Calculated properties

C54 TiGe2, a shortest, b intermediate, c longest by DFT (r2SCAN) (remark: not checked against measurements) -> electron-phonon coupling strength λ 0.302, transport electron-phonon coupling constant λtr along a 0.306, λtr (∥ b) 0.348, transport electron-phonon coupling constant λtr along c 0.293, logarithmic average phonon frequency ω_log 20.4 meV
D022 TaAl3, tetragonal D0_22-ordered, space group I4/mmm (No. 139) by r²SCAN + spin-orbit coupling (remark: not checked against measurements) -> electron-phonon coupling strength λ 0.159, transport electron-phonon coupling constant λtr along a 0.134, transport electron-phonon coupling constant λtr along c 0.194, logarithmic average phonon frequency ω_log 27.8 meV
PbTi2C MAX phase by DFT (PBEsol) (remark: not checked against measurements) -> electron-phonon coupling strength λ 0.310, transport electron-phonon coupling constant λtr along a 0.343, transport electron-phonon coupling constant λtr along c 0.356, logarithmic average phonon frequency ω_log 26.4 meV
Al3Pt2 (P-3m1) by RPBE (remark: not checked against measurements) -> electron-phonon coupling strength λ 0.183, transport electron-phonon coupling constant λtr along a 0.182, transport electron-phonon coupling constant λtr along c 0.171, logarithmic average phonon frequency ω_log 18.8 meV
δ-Al3Ni2 by RPBE (remark: not checked against measurements) -> electron-phonon coupling strength λ 0.144, transport electron-phonon coupling constant λtr along a 0.153, transport electron-phonon coupling constant λtr along c 0.137, logarithmic average phonon frequency ω_log 25.8 meV
RhTi2 (I4/mmm) by DFT (r2SCAN) (remark: not checked against measurements) -> electron-phonon coupling strength λ 0.160, transport electron-phonon coupling constant λtr along a 0.142, transport electron-phonon coupling constant λtr along c 0.158, logarithmic average phonon frequency ω_log 24.7 meV
Au3Cu (Pm-3m) by DFT (PBEsol) (remark: not checked against measurements) -> electron-phonon coupling strength λ 0.192, λtr 0.209, logarithmic average phonon frequency ω_log 8.84 meV
L12 Cu3Au (Pm-3m) by r²SCAN + spin-orbit coupling (remark: not checked against measurements) -> electron-phonon coupling strength λ 0.156, λtr 0.163, logarithmic average phonon frequency ω_log 13.6 meV; vs experiment: electron–phonon coupling constant 0.13 (ordered, 4.2 K, ordered (annealed) alloy, point-contact lambda derived from spectra, point-contact spectroscopy)
Cu2YSi2 (I4/mmm) by RPBE (remark: not checked against measurements) -> electron-phonon coupling strength λ 0.223, transport electron-phonon coupling constant λtr along a 0.231, transport electron-phonon coupling constant λtr along c 0.228, logarithmic average phonon frequency ω_log 21.2 meV
Heusler Cu2HfAl (Fm-3m) by r²SCAN + spin-orbit coupling (remark: not checked against measurements) -> electron-phonon coupling strength λ 0.337, λtr 0.391, logarithmic average phonon frequency ω_log 12.1 meV
cubic Laves phase Al2La (Fd-3m) by DFT (r2SCAN) (remark: not checked against measurements) -> electron-phonon coupling strength λ 0.661, λtr 0.635, logarithmic average phonon frequency ω_log 15.0 meV
AlMgSi (Pnma) by DFT (PBEsol) (remark: not checked against measurements) -> electron-phonon coupling strength λ 0.346, transport electron-phonon coupling constant λtr along a 0.334, λtr (∥ b) 0.342, transport electron-phonon coupling constant λtr along c 0.344, logarithmic average phonon frequency ω_log 21.3 meV
Be2Re (P63/mmc) by DFT (r2SCAN) (remark: not checked against measurements) -> electron-phonon coupling strength λ 0.471, transport electron-phonon coupling constant λtr along a 0.468, transport electron-phonon coupling constant λtr along c 0.481, logarithmic average phonon frequency ω_log 25.0 meV
Pd5Ca (P6/mmm) by r²SCAN + spin-orbit coupling (remark: not checked against measurements) -> electron-phonon coupling strength λ 0.427, transport electron-phonon coupling constant λtr along a 0.430, transport electron-phonon coupling constant λtr along c 0.479, logarithmic average phonon frequency ω_log 10.3 meV
AuCu3-type Ga3Lu by DFT (r2SCAN) (remark: not checked against measurements) -> electron-phonon coupling strength λ 0.633, λtr 0.640, logarithmic average phonon frequency ω_log 12.7 meV; vs experiment: electron–phonon coupling constant 0.55 (cubic AuCu3-type, single crystal, by McMillan's formula, specific heat with McMillan inversion)
Os2Al3 (I4/mmm) by DFT (PBEsol) (remark: not checked against measurements) -> electron-phonon coupling strength λ 0.235, transport electron-phonon coupling constant λtr along a 0.245, transport electron-phonon coupling constant λtr along c 0.245, logarithmic average phonon frequency ω_log 19.0 meV
AlB2-type MgB2 (P6/mmm) by RPBE (remark: not checked against measurements) -> electron-phonon coupling strength λ 0.643, transport electron-phonon coupling constant λtr along a 0.585, transport electron-phonon coupling constant λtr along c 0.413, logarithmic average phonon frequency ω_log 59.2 meV; vs experiment: electron–phonon coupling constant 0.89 (polycrystal, 87.7% dense, by McMillan's formula, McMillan formula with Tc = 39 K)
MoIr3 (P63/mmc) by RPBE (remark: not checked against measurements) -> electron-phonon coupling strength λ 0.395, transport electron-phonon coupling constant λtr along a 0.398, transport electron-phonon coupling constant λtr along c 0.411, logarithmic average phonon frequency ω_log 17.9 meV
Li5Ni3N3 (P-62m) by RPBE (remark: not checked against measurements) -> electron-phonon coupling strength λ 0.0790, transport electron-phonon coupling constant λtr along a 0.0814, transport electron-phonon coupling constant λtr along c 0.0719, logarithmic average phonon frequency ω_log 29.7 meV
Ni2YSi2 (I4/mmm) by DFT (r2SCAN) (remark: not checked against measurements) -> electron-phonon coupling strength λ 0.396, transport electron-phonon coupling constant λtr along a 0.459, transport electron-phonon coupling constant λtr along c 0.424, logarithmic average phonon frequency ω_log 21.0 meV
β-PbLi (Pm-3m) by RPBE (remark: not checked against measurements; the phonons aren't converged; the lattice has imaginary phonons at 295 K in one or more functionals) -> electron-phonon coupling strength λ 0.867, λtr 1.03, logarithmic average phonon frequency ω_log 5.63 meV
Pb (Fm-3m) by DFT (PBEsol) (remark: not checked against measurements; the lattice has imaginary phonons at 295 K in one or more functionals) -> electron-phonon coupling strength λ 1.06, λtr 0.884, logarithmic average phonon frequency ω_log 5.52 meV; vs experiment: electron–phonon coupling constant 1.55 (inversion of superconducting tunnelling spectra)
hexagonal NiSb by DFT (r2SCAN) (remark: not checked against measurements) -> electron-phonon coupling strength λ 0.277, transport electron-phonon coupling constant λtr along a 0.304, transport electron-phonon coupling constant λtr along c 0.342, logarithmic average phonon frequency ω_log 14.5 meV
Ta3B2 (P4/mbm) by DFT (PBEsol) (remark: not checked against measurements) -> electron-phonon coupling strength λ 0.196, transport electron-phonon coupling constant λtr along a 0.200, transport electron-phonon coupling constant λtr along c 0.192, logarithmic average phonon frequency ω_log 26.5 meV